Ba2GdInTe5 (Cmc21): calculated and measured properties

Volume
- calculated, HSE06: 37.17 Å³/atom
- calculated, rev-vdW-DF2: 36.16 Å³/atom
- calculated, r2SCAN: 37.39 Å³/atom
- calculated, optB86b-vdW: 36.11 Å³/atom
- calculated, PBE: 37.54 Å³/atom
- calculated, PBEsol: 35.08 Å³/atom
- calculated, LDA: 33.87 Å³/atom
- calculated, revPBE+D3: 34.96 Å³/atom
- calculated, vdW-DF2: 40.72 Å³/atom
- calculated, LAK: 39.49 Å³/atom
- calculated, r2SCAN+rVV10: 36.41 Å³/atom
- calculated, PBE+U: 37.56 Å³/atom
- calculated, BLYP: 40.76 Å³/atom
- calculated, PBE0: 37.16 Å³/atom
- expt.: 35.32 Å³/atom (153 K, diffraction)